Computed values

| Compound | Space group | Case | Method | Remark | Result | expt. |
|---|---|---|---|---|---|---|
| Ba₂BiInS₅ | Cmc2₁ | - | BEEF-vdW | - | volume 28.6 Å³ per atom | volume = 27.36 Å³/atom (293 K, diffraction) |
| ruthenium dioxide | Pa3̄ | - | B3LYP | in its own antiferromagnetic order | net moment 0.00 μB per atom | - |
| uranium trisilicide | Pm3̄m | - | rVV10 | - | volume 16.7 Å³ per atom | volume = 16.44 Å³/atom (diffraction) |
| Cs₂Se₈Sn₃Zn | P2₁2₁2₁ | on the r2SCAN+rVV10 structure | B3LYP | it relaxed far from the starting structure | calculated band gap 2.31 eV | band gap = 2.12 eV (orthorhombic) |
| monoclinic chromium(II) sulfide | - | - | MACE-MPA-0 (a learned potential that was trained on PBE), at its own relaxed structure and not DFT's | in space group P6_3/mmc | energy of formation -0.46 eV per atom | formation enthalpy = -155.65 kJ/mol (monoclinic, 298 K) |
| spinel ZnGa2O4 | Fd-3m | - | HSE06+D3 | - | calculated least direct gap 4.76 eV | - |
| L21 GeRu₂V | - | - | r2SCAN+rVV10 | - | spin moment of V 1.03 μB | - |
| rhombohedral antimony triiodide | - | on the r2SCAN+rVV10 structure | G0W0 from HSE06 | - | calculated least direct gap 3.11 eV | band gap = 2.3 eV |